Computed values

We ran GGA-PBEsol on NiCuTe (F-43m, cubic) (remark: without LO-TO splitting) and found that its top optical phonon is 226 cm-1.
When MoPd3 (I4/mmm, tetragonal) is calculated with r²SCAN, the bulk modulus is 231 GPa.
We ran r²SCAN on Tl2HgSiSe4 (I-42m) (+3% biaxial strain in the (100) plane, other dimensions held) and found that its energy relative to the unstrained cell is 10.76 meV/atom and its mean in-plane stress, positive in tension is 1.930 GPa.
We ran GGA-PBEsol on ScAlO3 (R3c, rhombohedral) and found that its elastic constant C13 is 99.58 GPa, its elastic constant C33 is 252.0 GPa, its elastic constant C44 is 104.2 GPa, its Poisson's ratio (Hill average) is 0.269, its longitudinal speed of sound in a polycrystal is 8.957 km/s and its transverse speed of sound in a polycrystal is 5.032 km/s. Experiment gives ScAlO3 (Pnma) a transverse speed of sound of 4.86 km/s (polycrystal, bulk density 4.15 g/cm3). Experiment gives ScAlO3 (perovskite, Pnma) a longitudinal speed of sound of 10.08 km/s (isotropic aggregate).
When In4GaPSb4 (R3m, rhombohedral) is calculated with r²SCAN, the elastic Debye temperature is 225.5 K.
When VRuCoSi3 (R3m, rhombohedral) (biaxially strained by -1% in the (0001) plane) is calculated with HISS, the volume is 13 Å³/atom.
We ran HISS on Ba2Ca6ZnAg3 (I4mm, tetragonal) and found that its calculated band gap is 0.0 eV.
We ran r2SCAN+rVV10 on TaMn3S8 (R-3m, rhombohedral) and found that its density of states within about 0.4 eV of the Fermi level is 0.372 states/eV per atom, its spin polarisation near the Fermi level is 49.32 %, its highest zone-centre vibration of the computed cell is 381.4 cm⁻¹ and its largest spin moment on one atom is 3.322 μB.
We ran GGA-PBEsol on MgAs2 (P2_1/m, monoclinic) and found that its density of states within about 0.2 eV of the Fermi level is 0.204 states/eV per atom.
We ran PET-MAD-S 1.6 (machine-learned potential) on Al2Se5 (I4/m) (+1% biaxial strain in the (001) plane) and found that its energy relative to the unstrained cell is 0.620 meV/atom and its mean in-plane stress, positive in tension is 0.383 GPa.
When SiSn3O8 (C2/m, monoclinic) is calculated with r²SCAN, the shear modulus (Hill average) is 116.3 GPa, the Young's modulus (Hill average) is 297.3 GPa, the Poisson's ratio (Hill average) is 0.278, the longitudinal speed of sound in a polycrystal is 7.641 km/s and the transverse speed of sound in a polycrystal is 4.236 km/s.
We ran PET-OMAD-S (machine-learned potential) on BeAg2SnTe3Se (P1, triclinic) and found that its energy of formation is -0.2 eV/atom.
When YAu5 (P4/mmm, tetragonal) is calculated with HSE, the energy of formation is -0.4 eV/atom.
When Sr2NCl (R-3m, rhombohedral) (lattice fixed to that of Ba2NCl) is calculated with r²SCAN, the mean distance to the nearest neighbour is 2.904 Å and the mean distance from the Sr site to its 3 nearest neighbours is 2.739 Å.
We ran GGA-PBEsol on CaMgSn (P4/nmm, tetragonal) and found that its volume is 27 Å³/atom. Measurements on CaMgSn (Pnma) find a volume of 26.68 Å³/atom (diffraction).
When LiPd2Sn (Fm-3m, cubic) (lattice fixed to that of ZrPd2Sn) is calculated with GGA-PBEsol, the calculated band gap is 0.0 eV.
When CuAl5 (Pmmm, orthorhombic) is calculated with EAM (force field), the lowest optical phonon at the zone centre (negative if imaginary) is 81.06 cm⁻¹.
When IBrCl2 (Cm, monoclinic) is calculated with r2SCAN+D3(BJ) (remark: doubtful: the cell and its end members may not have kept one structure), the energy of mixing from ICl and BrCl in the Cm structure is 6.198 meV/atom.
When Mg2Ge2As3P (C2, monoclinic) is calculated with r²SCAN, the mean distance from P to its 4 nearest neighbours is 2.445 Å and the mean distance from As to its 4 nearest neighbours is 2.524 Å.
We ran HSE on Ba2Ca2SiGeSe8 (Pm, monoclinic) and found that its density is 4.476 g/cm³, its mean distance to the nearest neighbour is 2.523 Å, its lattice constant a is 6.924 Å, its lattice constant b is 7.047 Å, its lattice constant c is 8.669 Å and its β of the conventional cell is 107.5 °.
We ran GGA-PBEsol on Rb4ZnAs2 (R-3m) (remark: doubtful) and found that its static permittivity is 9.
When cubic SrFeO3 (uniaxial strain ∥ [001]: +4.5%) is calculated with r²SCAN (remark: without LO-TO splitting), the top optical phonon is 546 cm-1. Experimentally, unstrained SrFeO3 (cubic perovskite, Pm-3m) has a highest zone-centre phonon of 559 cm⁻¹ (300 K, far-infrared ellipsometry).
When Cs2SnF3Br (I4mm) is calculated with GAM, the hole mass (harmonic mean over directions) is 1.385 m_e.
When LiAlO2 (I-42d, tetragonal) is calculated with GGA-PBEsol, the static permittivity is 6.